Lattice constant a: calculated and measured

### YbBi2O4I (P4/mmm)
| source | value | notes |
|---|---|---|
| r2SCAN meta-GGA | 3.891 Å | calculated |
| lab | 3.875 Å | diffraction |
| lab | 3.866 Å | tetragonal P4/mmm, 30 K, time-of-flight neutron powder diffraction |

### V2GeN (P63/mmc)
| source | value | notes |
|---|---|---|
| r2SCAN meta-GGA | 2.986 Å | calculated |
| lab | 2.987 Å | powder XRD |

### PbFCl-type PrOCl (P4/nmm)
| source | value | notes |
|---|---|---|
| DFT (PBE) | 4.047 Å | calculated |
| lab | 4.053 Å | - |
| lab | 4.051 Å | PbFCl type, 298 K |

### SrRu2O6 (P-31m)
| source | value | notes |
|---|---|---|
| r2SCAN meta-GGA | 5.258 Å | calculated |
| lab | 5.201 Å | 293 K, X-ray powder diffraction |

### EuRhAl4Si2 (P4/mmm)
| source | value | notes |
|---|---|---|
| DFT (PBEsol) | 4.143 Å | calculated |
| lab | 4.176 Å | 295 K, diffraction |

### MgIn2Te4 (I-42m)
| source | value | notes |
|---|---|---|
| r2SCAN meta-GGA | 6.282 Å | calculated |
| lab | 6.15 Å | β-Cu2HgI4 type, X-ray diffraction |

### HInO2 (Pa-3)
| source | value | notes |
|---|---|---|
| DFT (PBEsol) | 5.321 Å | calculated |
| lab | 5.315 Å | powder, X-ray diffraction |

### KMgBi (P4/nmm)
| source | value | notes |
|---|---|---|
| r2SCAN meta-GGA | 4.899 Å | calculated |
| DFT (PBEsol) | 4.865 Å | calculated |
| HSE06 hybrid DFT | 4.898 Å | calculated |
| DFT (PBE) | 4.933 Å | calculated |
| lab | 4.881 Å | 295 K, powder X-ray diffraction |
| lab | 4.881 Å | - |

### double perovskite Ba2MgWO6 (Fm-3m)
| source | value | notes |
|---|---|---|
| AM05 | 8.09 Å | calculated |
| DFT-LDA | 7.987 Å | calculated |
| optB88-vdW | 8.137 Å | calculated |
| DFT (PBEsol) | 8.072 Å | calculated |
| B3LYP | 8.184 Å | calculated |
| HSE06 hybrid DFT | 8.097 Å | calculated |
| DFT (PBE) | 8.175 Å | calculated |
| r2SCAN meta-GGA | 8.114 Å | calculated |
| lab | 8.101 Å | single crystal, 100 K, single-crystal X-ray diffraction |
| lab | 8.112 Å | diffraction |

### hexagonal Hg2NBr
| source | value | notes |
|---|---|---|
| HSE06 hybrid DFT | 6.672 Å | calculated |
| r2SCAN meta-GGA | 6.671 Å | calculated |
| lab | 6.65 Å | diffraction |

### EuCo2Ge2 (I4/mmm)
| source | value | notes |
|---|---|---|
| DFT (PBE) | 4 Å | calculated |
| DFT (PBEsol) | 3.936 Å | calculated |
| lab | 4.04 Å | ThCr2Si2-type tetragonal, 300 K, powder x-ray diffraction |
| lab | 4.035 Å | CeAl2Ga2 type |

### LiPd2Tl (I4/mmm)
| source | value | notes |
|---|---|---|
| DFT (PBE) | 4.183 Å | calculated |
| lab | 4.137 Å | ternary variant of Al3Ti type |